[PBEsol] AlGaO₃ in Cm: V/N = 10.0 Å^3/atom
[SevenNet-l3i5 (machine-learned potential)] CoGeNiSi in Pmm2, uniaxial strain ε = -0.75% along [100]: V/N = 12.3 Å^3/atom
[PBE] Ba₃O₉SnTi₂ in P4/mmm, +1.6% (100) biaxial strain: V/N = 13.8 Å^3/atom
[MACE-MPA-0 (machine-learned potential)] NiSb₃Sc₅ in P6₃/mcm: V/N = 21.3 Å^3/atom
[MACE-MPA-0 (machine-learned potential)] Pb5S4Se in I4/mmm, at 4.5 GPa: V/N = 25.8 Å^3/atom
[PET-OMAD-S (machine-learned potential)] HfO₉Sr₃TiZr in Amm2, -0.75% (100) biaxial strain: V/N = 13.1 Å^3/atom
[PBE] C₂SiTa in P3m1: V/N = 12.4 Å^3/atom
[GFN1-xTB (tight binding)] CoNiSi₄ in R3̄m: V/N = 14.2 Å^3/atom
[r2SCAN] CN₂Sn in R3̄m: V/N = 16.2 Å^3/atom
[PBEsol] MgBi2TiO6 in R-3, +1.5% biaxial strain in the (0001) plane: V/N = 12.5 Å^3/atom
[PBE] CrO₃V in R32: V/N = 9.9 Å^3/atom
[SevenNet-0 (machine-learned potential)] brookite O₂Ti: V/N = 11.1 Å^3/atom; vs measured: volume 10.72 Å³/atom (diffraction)
[PBEsol] CoS2 in Pa-3: V/N = 13.1 Å^3/atom; vs measured: volume 14.16 Å³/atom (295 K, diffraction)
[PBE] ordered In₀.₇₅Al₀.₂₅N in Cmmm: V/N = 12.0 Å^3/atom
[LDA] As₂B₅P₃ in R3m, uniaxial strain ε = +3% along [0001]: V/N = 12.4 Å^3/atom
[PET-MAD-S 1.6 (machine-learned potential)] Hf4ZrN5 in Immm: V/N = 11.7 Å^3/atom
[PET-OMat-S (machine-learned potential)] A15 Mo3Os in Pm-3n, -2.4% biaxial strain in the (001) plane: V/N = 15.1 Å^3/atom; vs measured: unstrained Mo3Os (Pm-3n): volume 15.33 Å³/atom (diffraction)
[PET-OMAD-S (machine-learned potential)] ordered Sc₀.₅Al₀.₅N in P4/mmm: V/N = 9.9 Å^3/atom
[PET-OMAD-S (machine-learned potential)] AlBGa₂P₄ in P3m1: V/N = 17.9 Å^3/atom
[PBEsol] Al₄Cu₃LiO₈ in C2: V/N = 11.3 Å^3/atom
[PET-OMat-S (machine-learned potential)] ordered In₀.₆₂₅Al₀.₃₇₅N in P3m1, +1.6% (0001) biaxial strain: V/N = 14.3 Å^3/atom
[PBE+D3(BJ)] orthorhombic tridymite (O₂Si) in C222₁: V/N = 13.3 Å^3/atom; vs measured: volume 15.08 Å³/atom (diffraction)
[PET-OMAD-S (machine-learned potential)] Nb4CN2 in I4/mmm, -1.5% biaxial strain in the (001) plane: V/N = 11.7 Å^3/atom
[MACE-MPA-0 (machine-learned potential)] Hf₃N₈Si₃ in C2: V/N = 11.8 Å^3/atom
[SevenNet-0 (machine-learned potential)] ilmenite MgO₃Sn: V/N = 11.7 Å^3/atom
[PBE+D4] MgO in Pm3̄n: V/N = 15.1 Å^3/atom; vs measured: MgO (Fm-3m): volume 9.33 Å³/atom (diffraction)
[PBE+D3(BJ)] AlGa₃In₂Sb₆ in P3m1: V/N = 31.4 Å^3/atom
[PBEsol] GeSi5 in P3m1: V/N = 20.5 Å^3/atom
[CHGNet 0.3.0 (machine-learned potential)] AgAsBa in P6₃/mmc: V/N = 28.6 Å^3/atom; vs measured: volume 27.32 Å³/atom (diffraction)
[PBE] CaO₆SrTi₂ in Fm3̄m: V/N = 12.0 Å^3/atom
[PBEsol] body-centered cubic Mo: V/N = 15.4 Å^3/atom; vs measured: volume 15.59 Å³/atom (diffraction)
[r2SCAN] Br₄CsI₂NaPd in I4̄m2, P = 1.5 GPa: V/N = 32.3 Å^3/atom